r2SCAN gives Y₃Gd₅O₁₂ (111) (No. 24) a surface energy of 1.03 J/m2.
phonons alone in r2SCAN, at 300 K gives Al₄Ta₂Sc (No. 139) a mean free path of electrons at 300 K in r2SCAN of 9.9 nm.
r2SCANh predicts that WSn₇Ag₁₆Te₈S₁₆ (No. 42) has a density of 5.47 g/cm³ and an energy above competing phases of 79 meV/atom.
QSGW with the vertex gives Hg4BeSe5 (I-4) a band gap by QSGW with the vertex of 0.86 eV and a least direct gap by QSGW with the vertex of 0.86 eV.
DD-r2SCANH with spin-orbit coupling predicts that Al₂SrSiO₃N₂ (No. 19) has a calculated band gap of 5.79 eV.
r2SCAN predicts that the (10-11) surface of Sc2NiSi3 (P6/mmm) (no spin) has a surface energy of 1.54 J/m2.
r2SCAN predicts that Cu₃Ni₄Si (No. 139) has an energy of formation of -0.17 eV/atom.
r2SCAN+rVV10 gives potassium chromium disulfide (No. 166) a bulk modulus of 64 GPa.
r2SCAN predicts that Cu₃Ti₂ (110) (No. 129) has an adsorption energy of H by r2SCAN of -0.767 eV.
r2SCAN gives LuGaB₂O₆ (21̄1̄6) (No. 148) a surface energy of 1.08 J/m2.
r2SCAN gives InFe₇N₂ (110) (No. 225) a work function of 4.26 eV.
r2SCAN gives sigma-phase Pt₄Ta₁₁ (310) a work function of 4.46 eV.
r2SCAN predicts that BiLaCaSrO₆ (No. 7) has a density of 6.37 g/cm³, an energy above competing phases of -24 meV/atom and a cohesive energy of 5.34 eV/atom.
the study of adsorption in HSE06+D4 (starting from r2SCAN's structures) predicts that scheelite-type praseodymium arsenate (001) has an adsorption energy of H2O by HSE06+D4 of -1.12 eV.
r2SCAN+rVV10 gives the (10-10) surface of MgAu2Ga (P63/mmc) a surface energy of 1.32 J/m2.
r2SCAN gives Co₂TaB₄ (No. 71) a net moment of 0.00 μB/atom.
r2SCAN+rVV10 gives ordered Mg₀.₂Hg₀.₈Se (No. 119) a volume of 28.4 Å³/atom.
Measurements on SnAg3 (Pmmn) find a Young's modulus of 75 GPa (nanoindentation). PBEsol gives orthorhombic SnAg₃ a shear modulus of 30 GPa and a Young's modulus of 82 GPa.
r2SCAN predicts that Sn₂Rh₃ (No. 164) has a shear modulus of 49 GPa and a Young's modulus of 134 GPa.
Measurements on Fe3Se4 (C2/m) find a saturation moment per atom of 0.1286 μB (powder, experimental value quoted from Lambert-Andron 1969). r2SCAN gives triiron tetraselenide (No. 12) a net moment of 0.00 μB/atom.
HSE06 predicts that HoCsSiS₄ (No. 19) (remark: 4f levels left out) has a calculated least direct gap of 4.01 eV.
r2SCAN gives wurtzite-derived Zn₂PN₃ an electronic permittivity by r2SCAN of 4.97.
r2SCAN+rVV10 gives BiCa₄Br₅ (No. 12) a volume of 33.0 Å³/atom.
HSE06 predicts that Mn₃BeSr₈Ge₈O₄S₂₄ (No. 82) has a calculated band gap of 3.36 eV.
the study of a defect (r2SCAN+rVV10, against HSE06's band edges) gives interstitial K in In2SbAs (P-4m2) a defect's formation energy in mid-gap, under the growth that favours it of 1.17 eV and an interstitial's formation energy in mid-gap, from its element of 0.07 eV.
r2SCAN+rVV10 gives boron diselenide (No. 4) (no spin) an energy of formation of -0.16 eV/atom.
r2SCAN gives Fe3Ni2N (P4132) a volume of 10.2 Å³/atom.
As measured, Ba2In2O5 (Ima2) has an optical gap of 2.94 eV (at an unstated temperature, by diffuse reflectance spectroscopy, on a polycrystal). DD-r2SCANH with spin-orbit coupling gives Ba2In2O5 (Ima2) a calculated band gap of 3.09 eV.
r2SCAN+rVV10 predicts that Al₂Mg₂Se₄S (No. 164) has a bulk modulus of 41 GPa.
r2SCAN predicts that AlMoZr (No. 63) has a volume of 17.9 Å³/atom.
r2SCAN gives HfZn₁₂Ge₅O₂₄ (011̄) (No. 1) a surface energy of 1.10 J/m2.
r2SCAN gives AlFeHf (No. 63) a mean energy of a set of vacancies of 2.61 eV.